Simulation summary

SCAN run on LuO3Y (P3m1), ε_biax = -1% in the (0001) plane finished: calculated band gap = 4.81 eV
DFT (PBE) run on C (Fd-3m) finished: calculated band gap = 4.13 eV; vs observed: band gap 5.47 eV (diamond, 300 K)
hybrid DFT (HSE06) run on BrCl5Rb6 (Cmmm) finished: calculated band gap = 5.87 eV
HSE06@PBE run on CuAu-ordered AlAs2Ga finished: calculated band gap = 1.88 eV
revTPSS run on PtSb4 (Ccce) finished: calculated band gap = 0.00 eV
HSEsol run on O4Sn3Zn (Cmmm) finished: calculated band gap = 0.00 eV
HSE06@PBE run on SSeSn (P-3m1), ε_biax = +0.5% in the (0001) plane finished: calculated band gap = 1.41 eV; vs observed: SSeSn (alloy, P-3m1): band gap 1.59 eV (nanostructure, diffuse reflectance)
PBEsol+D3(BJ) run on AsGa4P2Sb (Amm2) finished: calculated band gap = 0.19 eV
DFT (PBEsol) run on anatase (O2Ti), ε_biax = +2% in the (001) plane finished: calculated band gap = 1.93 eV; vs observed: unstrained O2Ti (anatase, I41/amd): band gap 3.2 eV
HSE03 run on GeO4Zr (P-4m2), with the lattice vectors of HfZrO4 finished: calculated band gap = 1.18 eV
PBE0@PBE run on rock-salt AgBr (Fm-3m) finished: calculated band gap = 2.70 eV; vs observed: band gap 2.5 eV (powder, UV-vis diffuse reflectance)
DFT (PBEsol) run on CoFe8Mn3 (R32), -0.75% axial strain in the [1-100] direction finished: calculated band gap = 0.00 eV